Computed values

At the DFT-LDA level, Si₃C (No. 160) shows a DOS within ~0.2 eV of EF of 0.220 states/eV per atom and an average electron speed at the Fermi level of 8.090 10⁵ m/s.

According to HSE06 hybrid DFT, Ta3Nb3CN2 (P3m1) has a DOS within ~0.2 eV of EF of 0.329 states/eV per atom.

At the LDA (VWN) level, Ni₂CuSn (No. 119) shows a DOS within ~0.2 eV of EF of 0.598 states/eV per atom and an average electron speed at the Fermi level of 5.336 10⁵ m/s.

At the r²SCAN+SOC level, ordered Ta₀.₅Nb₀.₅Mo₄ (No. 65) (-1% equibiaxial strain in (001)) shows a DOS within ~0.2 eV of EF of 0.437 states/eV per atom, an energy relative to the unstrained structure of 4.118 meV/atom and an average in-plane stress (tensile positive) of -4.173 GPa.

At the WC level, Mo₂NbRu₂Cu (No. 99) shows a DOS within ~0.2 eV of EF of 1.016 states/eV per atom.

According to MVS, BaNiBr₆ (No. 166) has a DOS within ~0.2 eV of EF of 0.390 states/eV per atom.

According to TM, AlYPd₂ (No. 123) (constrained to the MgYPd₂ lattice) has a DOS within ~0.2 eV of EF of 0.494 states/eV per atom and an average electron speed at the Fermi level of 6.248 10⁵ m/s.

According to PBEsol+D3(BJ), SnP3 (Pmm2) has a DOS within ~0.2 eV of EF of 0.371 states/eV per atom.

At the HSE06 hybrid DFT level, YRhAuCu (Pmmm) shows a DOS within ~0.2 eV of EF of 0.092 states/eV per atom.

At the HSE06 hybrid DFT level, Ca₂Ni₃ (No. 164) (constrained to the Sr₂Ni₃ lattice) shows a DOS within ~0.2 eV of EF of 0.666 states/eV per atom.

According to WC+SOC, Si4GeSn3 (Cmm2) (+4.5% biaxial strain in the (001) plane) has a DOS within ~0.2 eV of EF of 0.064 states/eV per atom.

At the OFR2 level, Pd₂CuZn (No. 99) shows a DOS within ~0.2 eV of EF of 0.359 states/eV per atom and an average electron speed at the Fermi level of 6.890 10⁵ m/s.

According to r2SCAN meta-GGA, MnP-type platinum monosilicide ([010], [100] shear strain component = +2.25%) has a DOS within ~0.2 eV of EF of 0.228 states/eV per atom, an energy relative to the unstrained structure of 1.275 meV/atom and a shear stress τ of 1.195 GPa.

According to DFT-LDA, rock-salt TiC (Fm-3m) (-0.75% uniaxial strain along [001]) has a DOS within ~0.2 eV of EF of 0.144 states/eV per atom, an energy relative to the unstrained structure of 0.940 meV/atom and an axial stress under uniaxial loading (tensile positive) of -4.266 GPa.

According to r²SCAN+rVV10, γ′-Ni3Al (Pm-3m) (+3.6% biaxial strain in the (110) plane, other dimensions held) has a DOS within ~0.2 eV of EF of 0.621 states/eV per atom, an average electron speed at the Fermi level of 2.924 10⁵ m/s, a spin polarization ratio near the Fermi energy of -63.17 % and a largest local magnetic moment (spin contribution) of 0.351 μB. Experimentally, unstrained Ni3Al (cubic Cu3Au type (L1_2), Pm-3m) has an ordered moment of 0.075 μB (for Ni, magnetisation).

According to HSE06 hybrid DFT, WPt₂Cu (No. 123) has a DOS within ~0.2 eV of EF of 0.300 states/eV per atom and an average electron speed at the Fermi level of 8.184 10⁵ m/s.

According to HSE06 hybrid DFT, Ta₃In (No. 123) (-2.4% equibiaxial strain in (100)) has a DOS within ~0.2 eV of EF of 0.439 states/eV per atom, an average electron speed at the Fermi level of 4.078 10⁵ m/s, an energy relative to the unstrained structure of 15.97 meV/atom and an average in-plane stress (tensile positive) of -5.781 GPa.

According to r²SCAN+rVV10, ZnSc₂O (No. 160) (constrained to the MgSc₂O lattice) has a DOS within ~0.2 eV of EF of 0.803 states/eV per atom and an average electron speed at the Fermi level of 2.553 10⁵ m/s.

According to SCAN+rVV10, Ca4Pt (Pm-3m) (on the lattice of Ca4Ni) has a DOS within ~0.2 eV of EF of 0.618 states/eV per atom.

According to HSE06 hybrid DFT, B3N2Sb (P3m1) has a DOS within ~0.2 eV of EF of 0.122 states/eV per atom.

According to optB88-vdW, SnVS₄ (No. 160) has a DOS within ~0.2 eV of EF of 0.435 states/eV per atom, a spin polarization ratio near the Fermi energy of -26.36 % and a largest local magnetic moment (spin contribution) of 1.031 μB.

According to DFT (PBEsol), Ti₄N₃O (No. 65) has a DOS within ~0.2 eV of EF of 0.388 states/eV per atom.

According to SCAN, molybdenum(IV) sulfide (No. 136) has a DOS within ~0.2 eV of EF of 0.588 states/eV per atom.

According to MS2, Sc₃MoSn₂N₂ (No. 156) has a DOS within ~0.2 eV of EF of 0.354 states/eV per atom.